Calculated properties

formula & symmetry & case & functional & remark & result & experiment \\
\hline
Fe2Hg2Zn9 & No. 217 & - & PBE & - & magnetization M 0.3 μB/atom & - \\
ordered Ta0.5Nb0.5P & No. 9 & - & PBEsol & - & E_form -1.1 eV/atom & - \\
NbSeS & P-3m1 & on the lattice of MoSeS & rev-vdW-DF2 & - & density of states within about 0.4 eV of the Fermi energy 0.769 states/eV per atom & - \\
Pb6ZnSe7 & No. 166 & - & PBEsol & - & E_form -0.5 eV/atom & - \\
HfSn3O8 & Cmmm & -0.5% biaxial strain in the (001) plane & PBE & - & longest center-to-vertex distance in the Sn coordination polyhedron 2.100 Å; out-of-plane strain ε⊥ for the (001) orientation 0.350 % & - \\
IrMoSe4 & - & two-dimensional structure & PBEsol & - & EA 4.4 eV & - \\
In2Ga2SSe3 & No. 156 & -3% uniaxial strain along [11-20], other dimensions held & HSE06 & - & theoretical energy band gap 1.5 eV & - \\
LiBiZr2Se6 & No. 25 & at 1 GPa & LDA & doubtful: the gap is so narrow that the bands may be inverted & hole effective mass mh* harmonically averaged over directions 0.596 m_0 & - \\
vanadium monoxide & No. 221 & - & r2SCAN & - & density 5.656 g cm⁻³; average nearest-neighbor distance ⟨dNN⟩ 1.946 Å; lattice parameter a 3.892 Å; average nearest-neighbor distance at the 4-coordinate V site 1.946 Å & VO (Fm-3m): density 5.76 g/cm³ (288 to 298 K) \\
In2GaAl4P7 & No. 44 & +1% biaxial strain in the (001) plane & PBE & - & lattice parameter a 4.017 Å; length of lattice vector b 28.13 Å; cell parameter along the c axis 5.580 Å; density 3.287 g cm⁻³; average nearest-neighbor distance ⟨dNN⟩ 2.415 Å; d_min(In–first shell) 2.542 Å & - \\
ordered In0.5Ga0.5N & No. 156 & +1% biaxial strain in the (0001) plane & PET-OMat-S (machine-learned potential) & - & strain energy Es 2.494 meV/atom; direction-averaged in-plane stress σip (positive for tension) 2.782 GPa & - \\
LaLuN2 & No. 123 & - & PBEsol & - & V/N 16 Å³ per atom & - \\
PbTiO3 & Pm-3m & on the lattice of PbZrO3 & r2SCAN & - & average nearest-neighbor distance ⟨dNN⟩ 2.252 Å; average nearest-neighbor distance at the 6-coordinate Ti site 2.080 Å & - \\
Ge3C & P-4m2 & - & PET-OMAD-S (machine-learned potential) & - & lowest zone-center optical phonon frequency (negative if imaginary) 61.92 cm^-1 & - \\
ZnAl2Se4 & Fd-3m & - & r2SCAN & - & theoretical energy band gap 2.1 eV & ZnAl2Se4 (phase not stated): band gap 3.68 eV (single crystal, 10 K, direct, A exciton series limit, E||c, excitonic reflection spectra) \\
rock-salt SnP & Fm-3m & - & vdW-DF2 & - & V/N 26 Å³ per atom & - \\
In3Ga5Te3Se5 & No. 156 & +1.6% biaxial strain in the (11-20) plane & PBE+D3(BJ) & - & theoretical energy band gap 0.0 eV & - \\
ordered ZnS0.5Te0.5 & No. 160 & -0.8% biaxial strain in the (0001) plane & PBE+D3 & doubtful: the gap is so narrow that the bands may be inverted & average electron effective mass 0.10 m_0 & - \\
CsRbTeI6 & F-43m & +1.5% uniaxial strain along [001] & SCAN & doubtful & hole effective mass mh* harmonically averaged over directions 0.778 m_0 & - \\
BiGaS3 & No. 161 & - & r2SCAN & doubtful & ⟨ε∞⟩ 11.14; orientationally averaged refractive index in the long-wavelength limit 3.337 & - \\
SrHgPBr & Pmm2 & +2% uniaxial strain along [001] & PBE & - & lowest zone-center optical phonon frequency (negative if imaginary) 33.18 cm^-1 & - \\
Ga2AlInO6 & R3 & - & PBE & - & C33 286.9 GPa; C44 74.12 GPa; Poisson's ratio (Hill) 0.299; polycrystalline longitudinal elastic wave velocity vl 7.061 km s⁻¹; speed of sound (shear waves, polycrystal) 3.779 km s⁻¹; Debye temperature derived from elastic moduli 575.3 K & - \\
Cr5Te8 & No. 12 & +1% biaxial strain in the (001) plane & PBE & - & magnetization M 0.6 μB/atom & unstrained CrTe1.6 (alloy, C2/m): saturation moment per atom 0.9231 μB (saturation magnetization) \\
ordered HgS0.5Se0.5 & No. 38 & on the lattice of Pb2SSe & rev-vdW-DF2 & doubtful & density of states within about 0.2 eV of the Fermi energy 0.259 states/eV per atom & - \\
ordered Ge1.5Si1.5N4 & No. 5 & -2% biaxial strain in the (100) plane & MACE-MPA-0+D3(BJ) (machine-learned potential) & - & V/N 10 Å³ per atom & - \\
Sn2CGe & No. 115 & - & revPBE & - & density of states within about 0.2 eV of the Fermi energy 0.165 states/eV per atom; average Fermi velocity 3.795 10⁵ m/s & - \\
D03 Fe3Ga & - & - & MS2 & - & magnetization M 1.8 μB/atom & - \\
SnPt2MoS8 & Cm & - & r2SCAN+rVV10 & doubtful: the average over energy may be far from the value at the Fermi level itself, and can even change the other way & density of states within about 0.4 eV of the Fermi energy 0.288 states/eV per atom & - \\
PbHg2ZnTe4 & No. 25 & - & r2SCAN+D3(BJ) & - & theoretical energy band gap 0.3 eV & - \\
TaTi2NbO8 & No. 47 & - & PBEsol & - & density of states within about 0.4 eV of the Fermi energy 0.541 states/eV per atom; DOS spin polarization near EF 3.43 %; highest spin magnetic moment among all atomic sites 0.064 μ_B & - \\
Fe5CuSe6 & No. 148 & +1.5% biaxial strain in the (0001) plane & MACE-MPA-0 (machine-learned potential) & - & V/N 17 Å³ per atom & - \\
BaSrHf2O6 & No. 123 & at 12 GPa & PBE & doubtful & hole effective mass mh* harmonically averaged over directions 1.099 m_0 & - \\